Simulation summary

Mg1 O4 Sn3 (I4mm, tetragonal), ultrathin sheet, layer count 1
functional: HSE06@PBE
remark: doubtful
ionization energy: 5.19 eV

ordered Hf0.5Ti0.5S2 (C2/c, monoclinic), ultrathin sheet, layer count 1
functional: PBE+D3(BJ)
ionization energy: 6.02 eV

tetragonal strontium hafnium oxide (I4/mcm, tetragonal)
functional: LAK
remark: doubtful: it includes the strain energy of another functional's geometry
energy of formation: -3.77 eV/atom
expt.: SrHfO3 (monoclinic): formation enthalpy = -1783.6 kJ/mol (298 K)

HfOs2 (P63/mmc)
functional: PBE
lattice constant a: 5.209 Å
lattice constant c: 8.571 Å
density: 18.44 g/cm³
mean distance to the nearest neighbour: 2.710 Å
shortest distance between two atoms: 2.509 Å
expt.: a = 5.189, c = 8.487 Å (polycrystal, powder X-ray diffraction)

marcasite iron ditelluride (Pnnm, orthorhombic), (010) facet, 6.2 Å thick film
functional: PBEsol
remark: doubtful
work function: 4.78 eV

Mo1 N2 Ti1 (C2/m, monoclinic), neutral nitrogen vacancy defect (next to 2 Mo and 4 Ti), 32-site supercell
functional: r2SCAN
density of states within about 0.4 eV of the Fermi level: 0.388 states/eV per atom

Li2 Nb1 O6 Ta1 (R3, rhombohedral), titanium substitutional on tantalum, substitution level 1/4
functional: PBEsol
substitution energy: 2.39 eV

ordered Ga0.5Al0.5P, (11-20) slab, parent-cubic {110} orientation, with a thickness of about 8 Å
functional: HSE06@PBE
computed band gap: 2.01 eV

Au1 Fe1 Te2 (P-3m1, trigonal)
functional: PET-OMat-S (machine-learned potential)
volume: 21.2 Å³/atom

Al6 In1 Zn3 (P1, triclinic)
functional: PBEsol
volume: 16.7 Å³/atom

Ca1 Mg2 O8 Sr1 (P-1, triclinic)
functional: PBEsol
energy of formation: -1.83 eV/atom

zinc-blende InSb (F-43m), (110) surface, 7.0 Å film
functional: PBE
surface energy: 0.38 J/m2

Na2O (Fm-3m), (111) surface, 12.8 Å film
functional: MACE-MPA-0 (machine-learned potential)
surface energy: 0.30 J/m2

O6 Ru1 Sr2 Zr1 (I4/m, tetragonal)
functional: LDA
density of states within about 0.4 eV of the Fermi level: 0.352 states/eV per atom
spin polarisation near the Fermi level: -40.10 %
largest spin moment on one atom: 1.178 μB

Zr2CN (R-3m), (11-20) surface, 6.5 Å film
functional: PBEsol
mean distance to the nearest neighbour: 2.155 Å
distance between the film's outermost nuclei: 4.777 Å
shortest distance between two atoms: 2.134 Å

ZrSe2 (P21/c), (100) surface, 12.8 Å film
functional: MACE-MPA-0 (machine-learned potential)
surface energy: 0.32 J/m2

Hf1 N3 Zr2 (I4/mmm, tetragonal), (001) facet, 20.6 Å thick film
functional: PBE
work function: 2.12 eV

gallium monosulfide (GaS), neutral sulfur-on-gallium antisite in a sheet, 36-site supercell
functional: HSE06@PBE
remark: doubtful
electron affinity: 5.80 eV

barium monotelluride (BaTe), (110) slab, roughly 10 Å in thickness, outermost Ba sites occupied by Ca
functional: LDA
ionization energy: 4.83 eV

MnTe (P-3m1), Fe substituting for Mn, under -3% of biaxial strain in the (0001) plane, 1 in 18
functional: PBE
density of states within about 0.4 eV of the Fermi level: 0.366 states/eV per atom
spin polarisation near the Fermi level: 17.92 %
net spin moment of the cell: 1.129 μB
largest spin moment on one atom: 3.904 μB

Ti2PdZn (P4/mmm), neutral Zn-on-Ti antisite, under +2% of biaxial strain in the (001) plane, 32-atom cell
functional: PBEsol
mean outward shift of the defect site's first shell of neighbours: -0.023 Å
largest shift of a host atom: 0.127 Å

zinc-blende aluminium antimonide, (110) facet, 13.1 Å thick film
functional: r2SCAN
ionization energy: 5.08 eV
expt.: ionisation energy = 5.22 eV (single crystal, (110) face, 2e+17 carriers per cm³, 300 K, p-type, photoemission threshold)

Al1 Co1 Ni1 Ru1 (F-43m, cubic), neutral nickel-on-cobalt antisite, 32-site supercell
functional: PBEsol
density of states within about 0.4 eV of the Fermi level: 1.173 states/eV per atom
spin polarisation near the Fermi level: -15.64 %
net spin moment of the cell: 15.33 μB
largest spin moment on one atom: 1.015 μB

WMoO4 (Cmmm)
functional: PBE
energy of formation: -1.89 eV/atom